Calculated properties

| crystal | symmetry | theory | G-modulus [GPa] | modulus of elasticity in tension [GPa] | measured |
|---|---|---|---|---|---|
| BaSr2La2YTe6 | P-4m2 | r2SCAN+rVV10 | 26 | 65 | - |
| KAl11O17 | P63/mmc | r2SCAN | 86 | 221 | - |
| yttrium oxytelluride | Amm2 | r2SCAN | 25 | 69 | - |
| Cr7C5 | Pnma | PBEsol | 158 | 411 | - |
| La3GeTe2 | Fddd | r2SCAN+D4 | 33 | 83 | - |
| ScVRu2 | Fm-3m | r2SCAN | 96 | 249 | - |
| ZnNiP2S6 | C2 | r2SCAN+rVV10 | 24 | 59 | - |
| Zr2ZnN | C2/m | LDA | 72 | 183 | - |
| stannic selenide | Fd-3m | r2SCAN+rVV10 | 25 | 62 | - |
| Sr6Nb2O11 | P1 | r2SCAN+rVV10 | 50 | 129 | - |
| Li9MoN5 | I-4 | r2SCAN | 59 | 138 | - |
| Co3FeN4 | P-43m | r2SCAN | 66 | 177 | - |
| Zr3CoSi3 | C2/m | r2SCAN | 103 | 253 | - |
| Ta3Ru | Pm-3n | r2SCAN | 102 | 268 | - |
| BaLa2PdPt2 | P21/m | r2SCAN+rVV10 | 21 | 58 | - |
| TaNi7P2 | I4/mmm | r2SCAN | 69 | 187 | - |
| neodymium indium oxide | R3c | r2SCAN | 55 | 145 | - |
| niobium(II) sulfide | P4/nmm | r2SCAN+rVV10 | 67 | 175 | - |
| La3CuSiSe7 | P63 | r2SCAN+rVV10 | 31 | 80 | - |
| AlV2Se4 | P21/m | r2SCAN+rVV10 | 24 | 62 | - |
| Cu29O16 | R-3m | r2SCAN | 4 | 12 | - |
| Cu2O | C2/m | r2SCAN+U+rVV10 | 10.9 | 30.9 | Cu2O (Pn-3m): shear modulus = 10.3 GPa (single crystal, ultrasonic); Cu2O (cuprite, Pn-3m): Young's modulus = 30.12 GPa |
| TlTa6S4 | Pmc21 | r2SCAN | 19 | 52 | - |
| Ag2Mg7SnTe10 | P2 | r2SCAN+rVV10 | 12 | 32 | - |
| Zr8O15 | Pmm2 | r2SCAN | 64 | 171 | - |
| stannite Cu2HgGeTe4 | I-42m | r2SCAN | 23 | 59 | - |
| La12NiBi6Se5 | C2/m | r2SCAN | 32 | 81 | - |
| Zn2Mn3O8 | P4332 | r2SCAN+U | 60 | 161 | - |
| GeSiO4 | C2221 | r2SCAN | 33 | 63 | - |
| zirconium digermanide | Cmcm | r2SCAN | 80 | 194 | - |
| strontium orthoplumbate | Pbam | PBEsol | 48 | 124 | - |
| TiGeF6 | R3 | r2SCAN | 8 | 20 | - |